According to r²SCAN, MnAl₃ (I4/mmm) has a largest atomic magnetic moment of 2.91 μ_B, a saturation magnetic polarisation Js of 0.00 T, an abs(P(EF)) of 0.00 % and a ferromagnetic stabilization energy relative to the lowest competing magnetic order of -40.9 meV per magnetic atom.
According to PBEsol+DMFT at 600 K with a fixed double counting, paramagnetic, LaCoAl4 (Pmma) has an energy gap from paramagnetic DMFT of 0.0 eV, a correlation-induced mass enhancement calculated with DMFT of 1.09, a linear specific-heat coefficient γ (DMFT, per f.u.) of 3.6 mJ/(mol K²), a largest equal-time local moment ⟨m_z²⟩^(1/2) from dynamical mean-field theory (DMFT) of 1.33 μ_B and a maximum persistent local moment μ_loc (one Cartesian component, paramagnetic DMFT) of 0.05 μ_B.
At the PBEsol+DMFT at 600 K with a fixed double counting, paramagnetic level, YCoAl₂ (Cmcm) shows an energy gap from paramagnetic DMFT of 0.0 eV, a correlation-induced mass enhancement calculated with DMFT of 1.14, a linear specific-heat coefficient γ (DMFT, per f.u.) of 9.1 mJ/(mol K²), a largest equal-time local moment ⟨m_z²⟩^(1/2) from dynamical mean-field theory (DMFT) of 1.37 μ_B and a maximum persistent local moment μ_loc (one Cartesian component, paramagnetic DMFT) of 0.10 μ_B.
At the r²SCAN level, hexagonal tantalum disilicide shows a shear modulus μ of 157 GPa and an elastic modulus (E) of 373 GPa. In experiments on it, the shear modulus is 151 GPa (295 K, resonant ultrasound spectroscopy) and the Young's modulus is 357 GPa.
According to r²SCAN, ScPd15Pb4 (P4/mmm) has an E_f of -0.42 eV/atom.
At the r²SCAN level, a (110) slab of ScMo₂O₆ (P4₂/mnm) shows an E_vac − EF of 4.62 eV.
According to r2SCAN+rVV10, TlBi2F7 (P21/c) has a V/N of 16.4 Å³ per atom.
According to r²SCAN, ErMnSi (Pnma) has a calculated density of 7.49 g/cc, an energy relative to the most stable decomposition products of -8 meV per atom and a DOS at EF of 0.76 per eV per atom.
At the AFQMC on cohesion (with the RPA's size correction) level, NaInSe2 (R-3m) shows an auxiliary-field QMC cohesive energy E_coh of 3.23 eV/atom and a correlation share of E_coh of 42.1 %.
According to diffusion Monte Carlo on cohesion (with LDA's fixed nodes), Rb₃YF₆ (I4/mmm) has an atomisation energy per atom calculated with diffusion QMC of 4.691 eV/atom.
At the r2SCAN+rVV10 level, Ge₂Sb₂Se₅ (P-3m1) shows a V/N of 24.9 Å³ per atom.
According to HSE, PbGa₄O₇ (Pmn2₁) has a calculated direct band gap of 5.01 eV and a calculated E_gap with SO coupling of 4.29 eV.
According to HSE, CsAgP₂O₆ (P2₁/c) has an E_f of -2.02 eV/atom.
At the PBEsol+DMFT at 600 K with U = 6.9 eV level, bismuth cobaltate (Pnma) (u: 6.9, double counting: following, bands: pbesol, kelvin: 600) shows a DMFT magnetic-ion character of the band-edge states (lesser of the two edge values, 0 if there is no gap or a broad band defines it) of 75 %.
According to r²SCAN, Y₃Ni (Pnma) has a calculated energy band gap of 0.00 eV. Experimentally, it has a band gap of 0 eV (metallic, no gap).
According to r²SCAN, the (113) surface of FePd12Sn3 (P4/mmm) has a surface energy σ of 1.40 J m⁻².
At the r2SCAN+rVV10 level, a (012) slab of As₁₆S₁₇ (P1) shows a surface energy σ of 0.12 J m⁻².
At the r2SCAN+U level, LaMo₂O₆ (P2₁) shows an incompressibility of 131 GPa.
According to HSE, Ba₂Ni₅Ge₄ (C2/m) has a calculated energy band gap of 0.00 eV.
According to OFR2, Rh2FeSn (I4/mmm) has a calculated density of 10.73 g/cc and a DOS at EF of 0.34 per eV per atom.
According to r²SCAN, Fe₆CoSi (R-3m) has a r²SCAN-calculated μ_0M_s of 2.15 T, a magnetocrystalline anisotropy field from self-consistent r2SCAN calculations of 1.2 T, an upper bound on (BH)_max from self-consistent r2SCAN of 923 kJ/m³ and a self-consistent magnetic hardness factor κ at the r2SCAN level of 0.52.
According to r²SCAN, Rb₂NaAsF₆ (Fm-3m) has a V/N of 16.1 Å³ per atom.
At the r²SCAN level, a (010) slab of Ba₃Ga₄O₉ (P-1) shows a surface energy σ of 0.92 J m⁻².
At the r²SCAN level, a (114) slab of Co₅SiB₂ (I4/mcm) shows a surface energy σ of 2.44 J m⁻².
At the HSE level, Bi₃SbO₇ (P-1) shows a calculated energy band gap of 3.47 eV. In experiments on it, the band gap is 2.71 eV (powder, UV-vis diffuse reflectance).
At the rev-vdW-DF2 level, bismuth disulfide (C2/m) shows a magnetic moment per atom of 0.00 Bohr magnetons per atom.
At the r²SCAN level, Sc₂ZrN₃ (Immm) shows an incompressibility of 231 GPa.
According to r²SCAN, YCoIn5 (P4/mmm) has a calculated density of 7.78 g/cc, an energy relative to the most stable decomposition products of 1 meV per atom, a cohesive energy per atom of 3.28 eV/atom and a DOS at EF of 0.32 per eV per atom.
According to r²SCAN, Ti₆Ga₂P (P-62m) has an E_f of -0.71 eV/atom.
At the r²SCAN level, Mg₂Al₂Se₄S (P-3m1) shows an incompressibility of 29 GPa.
At the HSE06+D3 level, Cu₂CdSnTe₃S (Cm) shows a calculated direct band gap of 0.90 eV, a calculated E_gap with SO coupling of 0.75 eV, a calculated density of 6.04 g/cc and an energy relative to the most stable decomposition products of 17 meV per atom.
At the r²SCAN level, Ca₂NiIrO₆ (P2₁/c) shows an incompressibility of 157 GPa.